CaZn2As2 (P-3m1): calculated and measured properties

Volume. Calculations give 19.57 Å³/atom with LDA, 20.36 Å³/atom with PET-OMAD-S (machine-learned potential), 20.81 Å³/atom with r2SCANh, 19.93 Å³/atom with HSE06+D3, 20.43 Å³/atom with HSEsol, 19.43 Å³/atom with PET-OMAD-S+D3(BJ) (machine-learned potential), 21.57 Å³/atom with CHGNet 0.3.0 (machine-learned potential), 20.31 Å³/atom with PBE+D3(BJ), 20.81 Å³/atom with r2SCAN, 21.14 Å³/atom with HSE06, 20.38 Å³/atom with r2SCAN+D3(BJ), 21.41 Å³/atom with PBE, 20.84 Å³/atom with PET-MAD-S 1.6 (machine-learned potential) and 20.38 Å³/atom with PBEsol. Experiment gives 21.03 Å³/atom (diffraction).

Lattice constant a. Calculations give 4.151 Å with r2SCAN, 4.125 Å with PBEsol and 4.193 Å with PBE. Experiment gives 4.162 Å (CaAl2Si2 type, X-ray diffraction).

Density. Calculations give 5.04 g/cm³ with HSE06, 5.12 g/cm³ with r2SCAN, 5.21 g/cm³ with HSEsol, 5.11 g/cm³ with rev-vdW-DF2, 5.19 g/cm³ with r2SCAN+rVV10, 4.972 g/cm³ with PBE, 5.227 g/cm³ with PBEsol, 5.34 g/cm³ with HSE06+D3 and 5.12 g/cm³ with r2SCANh. Experiment gives 5.06 g/cm³ (CaAl2Si2 type, X-ray density, X-ray diffraction).